Computed values

InGaAlAs₃ (Imm2, #44) / RPBE / computed lowest direct bandgap: 0.404 eV
YIn₂N₃ (Immm, #71) / DFT-PBEsol / computed lowest direct bandgap: 0.666 eV
BiSbSTe₂ (R3m, #160) / MS2 / computed lowest direct bandgap: 0.445 eV
HfSnO₄ (Cmmm, #65), (010) surface plane, t_film = 13.8 Å / DFT-PBE / computed lowest direct bandgap: 1.803 eV
CdS, (11-20) film, about 8 Å thick, with Te for the outermost S / HSE03 / computed lowest direct bandgap: 2.483 eV
InAl₂As₃ (Imm2, #44), (010) surface plane, t_film = 18.7 Å / RPBE+D3 / computed lowest direct bandgap: 1.241 eV
GaSb, (110) surface plane, t_film = 13.2 Å / DFT-HSE06 / computed lowest direct bandgap: 1.142 eV; vs experiment: bulk GaSb (F-43m): band gap 0.8 eV (80 K, optical absorption edge)
HfZrO₄ (P2₁, #4), (001) surface plane, t_film = 15.8 Å / HSE06@PBE / computed lowest direct bandgap: 4.459 eV
Mg₂CdO₃ (Immm, #71), (010) surface plane, t_film = 6.7 Å / HSE06@PBE / computed lowest direct bandgap: 3.354 eV
Li₂TaNbO₆ (R-3, #148), (11-20) surface plane, t_film = 7.8 Å / HSE06@PBE / computed lowest direct bandgap: 4.608 eV
Pb₄S₂SeTe (C2/m, #12) / DFT-PBE / computed lowest direct bandgap: 0.531 eV
PbMgSSe (R3m, #160), (11-20) surface plane, t_film = 8.0 Å / HSE06@PBE / computed lowest direct bandgap: 2.512 eV
InGaP₂ (P3m1, #156), (11-20) surface plane, t_film = 6.1 Å / HSE06@PBE / computed lowest direct bandgap: 2.116 eV; vs experiment: bulk Ga0.5In0.5P (alloy, F-43m): band gap 1.9 eV (298 K, direct, disordered, lattice-matched to GaAs, spectroscopic ellipsometry)
CdGeBr6 (R3), sheet, 3 layers / PBE+D3 / computed lowest direct bandgap: 1.483 eV
GeSiO4 (C2221), (110) surface, 5.1 Å film / HSE06@PBE / computed lowest direct bandgap: 6.035 eV
Al₅InP₆ (Cm, #8) / DFT-HSE06 / computed lowest direct bandgap: 2.503 eV